{"formula": "Ba2 Co1 N2 Ni1", "sg": "Pmmm, no. 47", "xc": "HSE06", "density of states within about 0.4 eV of the Fermi level [states/eV per atom]": 0.160, "spin polarisation near the Fermi level [%]": 4.05, "largest spin moment on one atom [μB]": 1.783}
{"formula": "Au1 Cu1 K2 Se2", "sg": "C2/m, no. 12", "case": "lattice fixed to that of Rb2AuCuSe2", "xc": "PBEsol", "elastic Debye temperature [K]": 124.6}
{"formula": "TaCu5", "sg": "C2/m", "xc": "r2SCAN", "mean distance from the Cu site to its 12 nearest neighbours [Å]": 2.611}
{"formula": "As2 Mo1", "sg": "Cmc2_1, no. 36", "case": "under 6 GPa", "xc": "HSE06", "calculated band gap [eV]": 0.00, "experiment": "As2 Mo1 (C2/m) at ambient pressure: band gap = 0 eV (a metal, no gap)"}
{"formula": "YBrClI", "sg": "P-1", "xc": "PBEsol", "lowest optical phonon at the zone centre (negative if imaginary) [cm⁻¹]": 44.71}
{"formula": "Mg2PbHg4Se7", "sg": "R3m", "case": "at 1 GPa", "xc": "HSE06", "calculated smallest direct gap [eV]": 0.722}
{"formula": "C6 Ta5 V1", "sg": "C2/m, no. 12", "case": "lattice fixed to that of VZr5C6", "xc": "r2SCAN", "mean distance to the nearest neighbour [Å]": 2.301, "mean distance from the Ta site to its 6 nearest neighbours [Å]": 2.313}
{"formula": "O7 Sc2 V2", "sg": "C2/m, no. 12", "case": "alternating spin-up and spin-down (110) planes", "xc": "PBEsol", "density of states within about 0.4 eV of the Fermi level [states/eV per atom]": 0.526, "largest spin moment on one atom [μB]": 0.001, "energy relative to the ferromagnetic start [meV per V atom]": 212.2}
{"formula": "Ge1 P1", "sg": "P-3m1, no. 164", "xc": "optB88-vdW", "volume [Å³ per atom]": 21.6, "experiment": "Ge1 P1 (C2/m): volume = 20.75 Å³/atom (90 K, diffraction)"}
{"formula": "Re1 Se4 V1", "sg": "Cm, no. 8", "case": "under 6 GPa", "xc": "r2SCAN+D3(BJ)", "longest distance from Se to its first shell of neighbours [Å]": 2.553, "change in volume [%]": -9.626}
{"formula": "O6 Sc1 Ti1 Y2", "sg": "R-3, no. 148", "xc": "r2SCAN", "volume [Å³ per atom]": 12.3}
{"formula": "Te2 V1", "sg": "P6_3mc, no. 186", "case": "ε_biax = +0.75% in the (0001) plane", "xc": "PBEsol+DMFT", "calculated band gap [eV]": 0.00}